Task: estimate the DFT (PBEsol) result for rhombohedral Ga$_{2}$CS in R3m (+2% [0001] uniaxial strain).
Answer: lowest optical phonon at the zone centre (negative if imaginary) 99.26 cm⁻¹

Task: estimate the AM05 result for In2Ag3Sn2 in C2/m.
Answer: density of states within about 0.2 eV of the Fermi level 0.332 states/eV per atom

Q: What does DFT (PBE) give for Mn3SnN in R-3m?
A: The volume is 12.7 Å³ per atom.

Task: estimate the SCAN result for CoPd3Ge2Si2 in Pm (remark: doubtful: it includes the strain energy of another functional's geometry).
Answer: energy of formation -0.49 eV per atom

Q: What does r2SCAN meta-GGA give for Pb2Si6CGe7 in P3m1?
A: The volume is 22.0 Å³ per atom.

Q: What does PET-OMAD-S (machine-learned potential) give for hexagonal germanium in P6$_{3}$/mmc (remark: without LO-TO splitting)?
A: The top optical phonon is 104 cm⁻¹.
In the lab, Ge (diamond cubic, Fd-3m) shows a highest zone-centre phonon of 300.5 cm⁻¹ (300 K, micro-Raman spectroscopy).

Task: estimate the vdW-DF-C09 result for InAl7P5As3 in Cm.
Answer: energy of formation -0.50 eV per atom

Q: What does DFT (PBEsol) give for rhombohedral AgCo in R$\bar{3}$m (in the RhCo lattice)?
A: The net moment is 0.81 μB per atom.